Calculated properties

Crystal & Space group & System & measured & Functional & Remark & Result \\
\hline
tetragonal Al$_{4}$GdIn$_{2}$Y & P4/mmm, No. 123 & - & - & HSE12s & - & total magnetic moment per atom 0.88 Bohr magnetons per atom \\
PbIn2SnO6 & R-3 & - & - & PBEsol & - & B$_{0}$ 96 GPa \\
trigonal HfSe$_{6}$TiZr & P312, No. 149 & - & - & optB88-vdW & doubtful: it includes the strain energy of another functional's geometry & formation energy -1.36 eV atom⁻¹ \\
triclinic Al$_{3}$AuO$_{6}$ & P$\bar{1}$, No. 2 & P = 4 GPa & - & HSE06 & - & calculated direct band gap 3.613 eV \\
rhombohedral Mg$_{3}$O$_{4}$Zn & R$\bar{3}$m, No. 166 & - & - & HSE06 & - & calculated band gap E$_{g}$ 5.13 eV \\
tetragonal CeCoNiP$_{2}$ & P4/nmm, No. 129 & - & - & SevenNet-l3i5 (machine-learned potential) & - & frequency of the lowest Γ-point optical mode (negative values denote imaginary frequencies) 66.78 cm-1 \\
Pb3ZnS4 & P-43m & - & - & HSE06 & - & atomic volume 31.3 Å^3/atom \\
trigonal CrCsH$_{6}$MgRb & P3m1, No. 156 & in the ferromagnetic phase & - & r²SCAN & - & cell length a 6.228 Å; c 5.015 Å; volumetric mass density 2.964 g/cc; avg. NN distance r$_{NN}$ 2.059 Å \\
monoclinic Hf$_{2}$Se$_{6}$Sn & C2/m, No. 12 & strained +3.6% in shear between [010] and [100] & - & HSE06 & - & calculated direct band gap 1.431 eV \\
orthorhombic Pb$_{3}$STe$_{2}$ & Immm, No. 71 & +3% biaxial (010) strain at constant perpendicular cell length & - & PBEsol & - & reciprocal of the direction-averaged inverse hole effective mass 0.131 mₑ; E$_{strained}$ − E$_{unstrained}$ 21.23 meV per atom; average in-plane normal stress (+ tensile, − compressive) 3.398 GPa \\
rhombohedral AgInSeTe & R3m, No. 160 & - & - & WC & - & near-Fermi-level density of states (DOS, window half-width ≈ 0.2 eV) 0.281 states/eV per atom \\
trigonal OZn & P3m1, No. 156 & -2.4% uniaxial strain parallel to [11$\bar{2}$0] & unstrained OZn (P63mc): volume 11.90 Å³/atom (293 K, diffraction) & rigid-ion Morse (force field) & - & atomic volume 11.6 Å^3/atom \\
tetragonal NiZr$_{8}$ & I4/mmm, No. 139 & - & - & EAM (force field) & doubtful: it relaxed to a cell whose proportions differ from the given one's by over 8% & atomic volume 21.7 Å^3/atom \\
SnPt4S4Se6 & P3m1 & - & - & GFN1-xTB (tight binding) & - & near-Fermi-level density of states (DOS, window half-width ≈ 0.4 eV) 0.209 states/eV per atom \\
monoclinic CH$_{5}$NO$_{2}$ & Pc, No. 7 & P = 4 GPa & - & DD-RSH-CAM & - & calculated direct band gap 9.251 eV \\
tetragonal Hf$_{3}$Rh$_{2}$Ru & P4/mmm, No. 123 & - & - & r²SCAN & - & atomic volume 17.0 Å^3/atom \\
tetragonal B$_{2}$CRh$_{2}$Y & I4/mmm, No. 139 & - & - & HSE12 & - & near-Fermi-level density of states (DOS, window half-width ≈ 0.2 eV) 0.200 states/eV per atom \\
monoclinic Ca$_{4}$I$_{2}$PbSe & P2/m, No. 10 & - & - & PBEsol & - & atomic volume 31.8 Å^3/atom \\
trigonal MgSe$_{4}$Zn$_{3}$ & P3m1, No. 156 & fixed MgZn$_{3}$S$_{4}$ cell & - & PBEsol & - & electron effective mass m* 0.13 mₑ \\
cubic perovskite AlLaO$_{3}$ & - & - & volume 11.08 Å³/atom (diffraction) & SevenNet-l3i5 (machine-learned potential) & - & atomic volume 11.1 Å^3/atom \\
Mo4Ru3Al & Pmmm & - & - & MACE-MPA-0 (machine-learned potential) & - & atomic volume 15.0 Å^3/atom \\
PbLa3Te4 & Cmmm & - & - & PET-MAD-S 1.6 (machine-learned potential) & - & frequency of the lowest Γ-point optical mode (negative values denote imaginary frequencies) -56.90 cm-1 \\
double perovskite Ba$_{2}$INaO$_{6}$ & - & - & - & WC & - & B$_{0}$ 84 GPa \\
C54 Al$_{2}$Ru & - & - & - & HSE06 & - & atomic volume 13.6 Å^3/atom \\
orthorhombic Bi$_{2}$Ca$_{4}$O$_{2}$Sr & Pmm2, No. 25 & - & - & TPSSh & - & calculated direct band gap 1.109 eV \\
PbSb2O6-type NiO$_{6}$Sb$_{2}$ & - & - & NiO6Sb2 (tetragonal trirutile, P42/mnm): band gap 3.2 eV (powder, nanostructure, UV-vis absorption) & PBEsol & - & calculated band gap E$_{g}$ 0.72 eV \\
orthorhombic CCePRu$_{2}$ & Cmcm, No. 63 & under biaxial strain of +2.25% in the (001) plane & - & PBEsol & doubtful: the average over energy may be far from the value at the Fermi level itself, and can even change the other way & near-Fermi-level density of states (DOS, window half-width ≈ 0.2 eV) 1.240 states/eV per atom \\
CH3F2NOS & P-1 & +2% biaxial strain in the (100) plane & - & HSE06+BSE & - & electron–hole binding energy of the lowest direct excitonic state 3.114 eV; first bright exciton energy E$_{X}$ 5.257 eV; refractive index at λ = 589 nm from the Bethe–Salpeter equation 1.570 \\
PbCdSe2 & I-42d & - & - & SOGGA & - & formation energy -0.34 eV atom⁻¹ \\
tetragonal AsGa$_{5}$P$_{2}$Sb$_{2}$ & I$\bar{4}$m2, No. 119 & - & - & revTPSS & - & formation energy -0.20 eV atom⁻¹ \\
trigonal Hf$_{3}$P$_{4}$Ti & P3m1, No. 156 & - & - & PET-OMAD-S (machine-learned potential) & - & elastic constant C$_{44}$ 139.0 GPa; Voigt-Reuss-Hill Poisson ratio ν$_{VRH}$ 0.267; v$_{L}$ (polycrystal) 5.407 km/s; S-wave velocity of the polycrystalline material 3.050 km/s; Debye temperature from elastic constants 393.5 K \\
ZrMoSi & Pnma & - & - & r²SCAN & - & maximum first-shell Zr–neighbour separation r$_{max}$ 3.089 Å \\